Simulation summary

Calculations on Ir$_3$NiSi$_2$ (No. 69) with vdW-DF-cx yield a calculated energy band gap of 0.0 eV.
With HSE12, we obtain for CaAlNO (Pca21) a calculated energy band gap of 3.9 eV.
With HSE12s, we obtain for Mn$_2$N (No. 60) (FM spin arrangement) a largest single-site spin moment (m$_{max}$) of 3.504 μB. Measurements on Mn2N (ξ-Fe2N type, Pbcn) find an ordered moment of 1.4 μB (for Mn, 230 K, neutron diffraction).
Calculations on KCdCrBr6 (P312) (-1% biaxial strain in the (0001) plane) with DD-PBE0 yield a calculated energy band gap of 4.1 eV.
With HSE06, we obtain for RbGeCl$_3$ (No. 31) a calculated smallest direct gap of 4.583 eV and a ΔE (vs. R$\bar{3}$ phase) of 56.26 meV/atom. Experiment gives RbGeCl3 (P21/m) an optical gap of 3.9 eV (powder, UV-visible absorption edge).
With HSE06, we obtain for Ba$_3$ZnAs$_2$O (No. 123) (under 1 GPa) a calculated energy band gap of 1.0 eV.
Calculations on Fe6IrSi (R-3m) (on the lattice of Fe6IrGa) with r2SCAN yield a DOS within ~0.2 eV of E$_F$ of 0.611 states/eV per atom, a spin polarization near the Fermi level of -37.17 %, a VRH shear modulus G of 56.73 GPa, a modulus of elasticity (Hill average) of 151.8 GPa, an elastic stiffness coefficient c$_{11}$ of 278.0 GPa and an elastic stiffness coefficient c$_{12}$ of 118.1 GPa.
With PBEsol+SOC, we obtain for CsIrS2 (R3m) a conduction-band effective mass of 0.47 m0.
Calculations on LaMgGa (No. 194) with PET-OMat-S (machine-learned potential) yield a formation energy of -0.4 eV/atom.
Calculations on ZrTeSe$_4$ (No. 12) (biaxially strained by -3% in the (100) plane) with HSE06+D3 yield a distance from Te to its farthest first-shell neighbor of 2.743 angstrom and an ε$_⊥$ (normal to the (100) plane) of 1.710 %.
With LDA, we obtain for PbFBr (No. 63) (remark: doubtful) a direction-averaged hole mass m$_h$ (harmonic mean) of 0.552 m0.
Calculations on CaV2O6 (C2/m) (-1% uniaxial strain along [010]) with r2SCAN yield a calculated smallest direct gap of 3.201 eV.
Calculations on Zr2S (P63/mmc) with r2SCAN+SOC yield a volume of 20 Å^3/atom.
With r2SCAN, we obtain for Pb$_2$MoWO$_8$ (No. 82) a volume of 15 Å^3/atom.
With PET-OMat-S (machine-learned potential), we obtain for SrPbSe$_2$ (No. 123) a VRH shear modulus G of 25.11 GPa, a modulus of elasticity (Hill average) of 62.81 GPa, a highest phonon frequency at q = 0 for the cell used in the calculation of 143.3 cm⁻¹, an isotropic Poisson ratio (VRH) of 0.251, an isotropic aggregate V$_P$ of 3.509 km/s and an isotropic aggregate V$_S$ of 2.023 km/s.
Calculations on CoIr$_4$Fe$_3$ (No. 139) with PBEsol yield a volume of 12 Å^3/atom.
With SCAN, we obtain for TiMo$_2$Se$_2$Te$_4$ (No. 156) (remark: doubtful: it includes the strain energy of another functional's geometry) a formation energy of -0.6 eV/atom.
With PBEsol, we obtain for MgGeAs2 (P-4m2) a Debye temperature from elastic wave velocities of 250.5 K.
Calculations on MnFe3 (R-3m) with PBEsol yield a formation energy of 0.1 eV/atom.
Calculations on CaAgAsS$_4$ (No. 82) (I$\bar{4}$ chemical order, 78% hetero-pairs) with PET-MAD-S 1.6 (machine-learned potential) yield a volume of 26 Å^3/atom.
With HSE06, we obtain for Ga2ScAlO6 (C2/m) a volume of 10 Å^3/atom.
Calculations on GeP$_2$O$_6$F$_2$ (No. 147) (in the unit cell of SnP$_2$O$_6$F$_2$) with r2SCAN+D3(BJ) yield a conduction-band effective mass of 0.84 m0.
Calculations on Cr$_3$Ni (No. 223) with r2SCAN yield a volume of 11 Å^3/atom.
Calculations on Zr3Pt2NiSi3 (Imm2) with HSE06 yield a calculated energy band gap of 1.3 eV.